Computed values

At the revTPSS level, tetragonal BaScSi (space group P4/nmm, tetragonal) shows a volume of 29 Å3/atom.
At the GGA-PBEsol level, tetragonal Zr2TaIr (space group P4_2/mmc, tetragonal) shows a volume of 18 Å3/atom.
According to r²SCAN, trigonal Ca2SrO3 (space group P-3m1, trigonal) has a volume of 15 Å3/atom.
At the GGA-PBEsol level, tetragonal BaAu2Ga2 (space group I4/mmm, tetragonal) (ε_[001] = +2.25%, uniaxial) shows a volume of 23 Å3/atom.
At the GGA-PBEsol level, Cd5Mg3Se4Te4 (space group R3m) shows a volume of 30 Å3/atom.
According to SCAN, Ba2Ca4P2SbAs (space group I4mm) has a volume of 37 Å3/atom.
At the r2SCAN+D4 level, tetragonal ordered Cs0.25K0.25Rb0.5LiTe (space group I4mm, tetragonal) shows a volume of 32 Å3/atom.
At the HSE level, monoclinic Ta5Ru (space group C2/m, monoclinic) (ε_[010] = +1.5%, uniaxial) shows a volume of 17 Å3/atom.
According to r²SCAN, orthorhombic K2NaI2Br (space group Immm, orthorhombic) has a volume of 39 Å3/atom.
At the DFT-LDA level, BiInS3 (space group Cmc21) shows a volume of 25 Å3/atom.
According to HSE06+D3(BJ), monoclinic N2SeS2O2 (space group C2/c, monoclinic) (0.5 GPa) has a volume of 17 Å3/atom.
At the HSE level, tetragonal Sr2CuZnO4 (space group P4/mmm, tetragonal) (+2% (001) biaxial strain) shows a volume of 17 Å3/atom.
When GaF3 (R-3c) is measured, the volume is 11.77 Å³/atom (293 K, diffraction). According to PET-OMAD-S (machine-learned potential), GaF3 (space group R-3c) has a volume of 12 Å3/atom.
In experiments on Ir (Fm-3m), the volume is 14.15 Å³/atom (diffraction). According to GFN1-xTB (tight binding), rhombohedral iridium (space group R-3m, rhombohedral) has a volume of 15 Å3/atom.
At the DFT-LDA level, rhombohedral ScSb3Se6 (space group R3m, rhombohedral) shows a volume of 25 Å3/atom.
According to PET-OMat-S (machine-learned potential), orthorhombic ordered Zr0.5Hf0.5GeO4 (space group Immm, orthorhombic) (5 GPa) has a volume of 11 Å3/atom.